Task: estimate the r²SCAN+rVV10 result for Ba2SrSb2 [P21/c].
Answer: volume 43.6 A^3/atom

Q: What does DFT (PBEsol) give for Au2Si2Y [I4/mmm, No. 139]?
A: The volume is 18.0 A^3/atom.

Task: estimate the r²SCAN+rVV10 result for Nb4Sb2Ta [I4/mmm, No. 139].
Answer: volume 19.7 A^3/atom

Task: estimate the r2SCAN meta-GGA result for Al4Li8Sr [I4/mmm, No. 139].
Answer: volume 19.8 A^3/atom

Q: What does r²SCANh give for As4BeGe2Zn [I-4, No. 82]?
A: The volume is 21.0 A^3/atom.

Q: What does r2SCAN meta-GGA give for CaPd2Sc [Fm-3m, No. 225]?
A: The volume is 19.4 A^3/atom.

Task: estimate the HSE06 hybrid DFT result for GeSSc2 [R-3m, No. 166].
Answer: volume 19.4 A^3/atom

Q: What does r²SCAN+rVV10 give for rock-salt nickel monoxide?
A: The volume is 8.9 A^3/atom.
Experiment gives NiO (Fm-3m) a volume of 9.11 Å³/atom (diffraction).

Task: estimate the r2SCAN meta-GGA result for HoNi2Si3 [I4/mmm, No. 139].
Answer: volume 14.8 A^3/atom

Q: What does r2SCAN meta-GGA give for CuLaSe2 [P2_1/c, No. 14]?
A: The volume is 23.4 A^3/atom.
In the lab, it shows a volume of 23.06 Å³/atom (diffraction).

Task: estimate the rev-vdW-DF2 result for BI3 [P63/m].
Answer: volume 37.7 A^3/atom
In experiments on BI3 (P63/m), the volume is 38.96 Å³/atom (diffraction).

Q: What does r²SCANh give for MgHgSe2 [Pmn21]?
A: The volume is 27.6 A^3/atom.